Calculated properties

compound, space group, case, measured, theory, remark, volume [Å³ per atom]
antifluorite Na₂Se, -, uniaxial strain ∥ [001]: -1%, unstrained Na2Se (Fm-3m): volume = 26.31 Å³/atom (diffraction), MACE-MPA-0 (machine-learned potential), -, 26.6
ZrWO₂, "P6̄, no. 174", under 4 GPa pressure, -, MACE-MPA-0 (machine-learned potential), doubtful: it relaxed to a cell whose proportions differ from the given one's by over 8%, 12.4
B2 RuAl, -, biaxially strained by +1.2% in the (001) plane, unstrained RuAl (Pm-3m): volume = 13.39 Å³/atom (diffraction), MACE-MPA-0 (machine-learned potential), -, 13.9
Mo₂N, "I4₁/amd, no. 141", -, volume = 11.76 Å³/atom (diffraction), MACE-MPA-0 (machine-learned potential), -, 12.3
Al₃GaP₄, "P4̄3m, no. 215", -, -, DFT (PBEsol), -, 20.4
Lu₂InGaSe₆, "P6̄m2, no. 187", under 1.5 GPa pressure, -, DFT (PBEsol), -, 25.8
Ge₂Si, "P3̄m1, no. 164", -, -, optB86b-vdW, -, 22.1
SnWO₅, "I4mm, no. 107", -, -, DFT (PBEsol), -, 18.5
Si₄CSn₃, "Pm, no. 6", uniaxial strain ∥ [100]: +2.4%, -, MACE-MPA-0 (machine-learned potential), -, 22.4
CdGa₂O₄, "R3m, no. 160", -, -, MACE-MPA-0 (machine-learned potential), -, 12.5
GaAlN₂, "P3m1, no. 156", -, -, DFT (r2SCAN), -, 10.9
YNbO4, P2/c, -, YNbO4 (C2/c): volume = 12.22 Å³/atom (diffraction), RPBE, -, 12.8
SnSiO₃, "R32, no. 155", -, -, SevenNet-0 (machine-learned potential), -, 11.0
Sb2Sc2Se3Te3, Pm, -, -, PBE+D3(BJ), -, 25.4
In2Ga4PAs5, Pm, +0.8% biaxial strain in the (001) plane, -, PET-MAD-S 1.6 (machine-learned potential), -, 24.5
GaAl₂As₃, "P3m1, no. 156", biaxially strained by +1% in the (0001) plane, -, DFT (r2SCAN), -, 23.2
Cs₆CuAgO₂, "P6̄m2, no. 187", biaxially strained by -1.5% in the (0001) plane, -, DFT (r2SCAN), -, 39.1
Ba₂AgAuBi₂, "P6̄m2, no. 187", -, -, DFT (LDA), -, 30.7
Li₂AuP, "P6₃/mmc, no. 194", biaxially strained by +2.4% in the (0001) plane, -, PBE+D4, -, 15.6
Fe₃CoPdNi₇, "Pmm2, no. 25", -, -, PET-OMat-S (machine-learned potential), -, 11.4
Zr₂Si₃C₄Ge, "R3m, no. 160", -, -, DFT (LDA), -, 13.5
HgZnTe₂, "R3m, no. 160", -, -, PW91, -, 33.0
WMoSe₄, "P6̄m2, no. 187", -, -, PET-MAD-S 1.6+D3(BJ) (machine-learned potential), -, 20.8
PbSnSeTe, "R3m, no. 160", -, -, DFT (PBE), -, 31.6
CuBSi, "P6₃/mmc, no. 194", -, -, DFT (PBEsol), -, 11.6
rock-salt AgBr, Fm-3m, -, volume = 24.07 Å³/atom (diffraction), DFT (r2SCAN), -, 24.2
InAlN₂O₈, "C2, no. 5", -, -, DFT (PBE), -, 11.7
In₅Sb₄Bi, "Cm, no. 8", -, -, DFT (LDA), -, 34.3
VRuSi, "F4̄3m, no. 216", -, -, DFT (PBEsol), -, 15.1
HfSiC2, P3m1, -, -, DFT (PBE), -, 13.2
anti-Ruddlesden-Popper Ba₄Sb₂O, "I4/mmm, no. 139", -, volume = 33.55 Å³/atom (diffraction), DFT (r2SCAN), -, 36.5
MgSnO₂, "P4mm, no. 99", -, -, rev-vdW-DF2, -, 18.0